{"formula": "HfGaC", "sg": "P4/nmm", "xc": "r2SCAN", "magnetization M [μB/atom]": 0.00}
{"formula": "Li6Cu5AuAs2OCl2", "sg": "P4/mmm", "xc": "r2SCAN", "G [GPa]": 25.5, "modulus of elasticity [GPa]": 65.9}
{"formula": "Er2Mn2O7 pyrochlore", "xc": "r²SCAN+U", "G [GPa]": 126, "modulus of elasticity [GPa]": 317}
{"formula": "SrAuGaSe3", "sg": "P4cc", "xc": "r2SCAN", "atomic volume [Å³/atom]": 25.5}
{"formula": "Sc5C2", "sg": "P63/mmc", "xc": "r2SCAN", "enthalpy of formation [eV atom⁻¹]": -0.49}
{"formula": "Mn2VS3", "sg": "Cmcm", "xc": "r²SCAN+rVV10", "atomic volume [Å³/atom]": 16.4}
{"formula": "La2ZnNiS5", "sg": "Cmc21", "xc": "r²SCAN+rVV10", "maximum on-site magnetic moment [μB]": 1.46, "magnetization [T]": 0.00, "magnetic energy difference ΔE = E_other − EFM (lowest-energy other order) [meV per magnetic atom]": -7}
{"formula": "MnFeAl10", "sg": "P312", "xc": "r2SCAN", "enthalpy of formation [eV atom⁻¹]": -0.08}
{"formula": "AgGaTeS", "sg": "Cc", "xc": "r²SCAN+rVV10", "G [GPa]": 18, "modulus of elasticity [GPa]": 49}
{"formula": "ScHfPt6", "sg": "R-3m", "xc": "MS2", "D_calc [g/cm^3]": 18.57, "density of states at the Fermi energy [per eV per atom]": 0.58}
{"formula": "(10-10)-oriented FeMoCl6 surface", "sg": "P-62m", "xc": "r²SCAN+U+rVV10", "γ_surf [J/m^2]": 0.11}
{"formula": "CoO2H", "sg": "Pbcn", "xc": "r²SCAN+rVV10", "enthalpy of formation [eV atom⁻¹]": -1.28}
{"formula": "TaBO4 (tantalum borate)", "sg": "I41/amd", "xc": "r²SCAN, at 300 K with vibrations", "V(300 K) from r2SCAN with phonon contributions [Å³/atom]": 8.92, "experiment": "volume = 8.82 Å³/atom (diffraction)"}
{"formula": "LaTiSbS6", "sg": "P6322", "xc": "r²SCAN+rVV10", "D_calc [g/cm^3]": 3.46, "energy above the lowest-energy combination of other phases [meV/atom]": 202, "cohesive energy per atom [eV atom⁻¹]": 4.50}
{"formula": "Cu3VO6", "sg": "P-1", "xc": "r2SCAN", "enthalpy of formation [eV atom⁻¹]": -1.32}
{"formula": "BePtSe3", "sg": "P3m1", "xc": "r²SCAN+rVV10", "remark": "the magnetic order is undecided", "maximum on-site magnetic moment [μB]": 0.13, "magnetization [T]": 0.01, "absolute value of the spin polarization at EF [%]": 30}
{"formula": "BiCu(CO3)2", "sg": "P21/c", "xc": "r²SCAN+rVV10", "magnetization M [μB/atom]": 0.00}
{"formula": "Cu2GeO5", "sg": "Pm", "xc": "r2SCAN", "remark": "the magnetic order is undecided", "magnetization M [μB/atom]": 0.03}
{"formula": "BaCa2LaMnFeNb2O12", "sg": "Cc", "case": "(111) surface", "xc": "r2SCAN", "γ_surf [J/m^2]": 1.04}
{"formula": "Ta9W3Fe14", "sg": "R3m", "xc": "r2SCAN", "atomic volume [Å³/atom]": 14.0}
{"formula": "Nb2Se5", "sg": "Pm", "xc": "r²SCAN+rVV10", "enthalpy of formation [eV atom⁻¹]": -0.88}
{"formula": "Mo2SiO5", "sg": "C2/m", "xc": "r2SCAN", "atomic volume [Å³/atom]": 12.0}
{"formula": "Cu2TiO4", "sg": "P21/c", "xc": "r2SCAN", "atomic volume [Å³/atom]": 11.3}
{"formula": "tetragonal Mn2B", "sg": "I4/mcm", "xc": "r2SCAN", "G [GPa]": 174.6, "modulus of elasticity [GPa]": 413}